| crystal | symmetry | system | lab value | functional | atomic volume [Å³ per atom] |
|---|---|---|---|---|---|
| hafnium titanium arsenide Hf2Ti2As | P-3m1, No. 164 | - | - | PBEsol | 19 |
| potassium niobium selenide K3NbSe4 | I-43m, No. 217 | - | - | r2SCAN | 32 |
| Cu2As | Fm-3m | - | Cu2As (P4/nmm): volume = 14.21 Å³/atom (diffraction) | MS1 | 15 |
| YAuGa intermetallic | P6_3/mmc, No. 194 | - | - | r2SCAN | 21 |
| ZnCN2 | I-42d, No. 122 | - | volume = 13.16 Å³/atom (293 K, diffraction) | r2SCAN | 13 |
| Ga2Al2BN5 | Imm2, No. 44 | - | - | MACE-MPA-0 (machine-learned potential) | 10 |
| Ga2O3 | R3m | -0.5% biaxial strain in the (0001) plane | unstrained Ga2O3 (C2/m): volume = 10.44 Å³/atom (273 K, diffraction) | PBEsol | 10 |
| Na8Se3O | Pm-3m | - | - | PET-OMAD-S (machine-learned potential) | 23 |
| AuAlS2 | P2/c | +0.75% uniaxial strain along [001] | - | N12 | 18 |
| PbHgS2 | Amm2 | - | - | rev-vdW-DF2 | 25 |
| Fe2NiGa inverse Heusler alloy | - | - | Fe2NiGa (Fm-3m): volume = 12.07 Å³/atom (diffraction) | HSE06 | 12 |
| In3AsN2 | Cmc21 | - | - | r2SCAN | 19 |